compound  space group  case  experiment  theory  result
trigonal SnCSi2O8  P3, #143  -  -  MACE-MPA-0+D3(BJ) (machine-learned potential)  mean atomic volume 15 A^3/atom
hexagonal GaInSc2S6  P-6m2, #187  -  -  PBEsol  mean atomic volume 22 A^3/atom
cubic CdSc3C  Pm-3m, #221  -  -  PBE  mean atomic volume 19 A^3/atom
monoclinic AlB6N4As3  Cm, #8  on the lattice of AlB6N4P3  -  PBEsol  calculated band-gap energy 0.0 eV
orthorhombic ZnNi4O5  Immm, #71  +2% biaxial strain in the (001) plane  -  PBE  mean atomic volume 10 A^3/atom
Ru  Fm-3m  -  Ru (P63/mmc): volume 13.55 Å³/atom (diffraction)  MACE-MPA-0 (machine-learned potential)  mean atomic volume 14 A^3/atom
zinc-blende GaP  F-43m  -  smallest direct gap 2.77 eV (E0 transition)  GW (G0W0 from LDA)  calculated min. direct gap 2.335 eV
orthorhombic Co2CdAs2O8  Fddd, #70  -  -  r2SCAN  net magnetization 0.0 μB/atom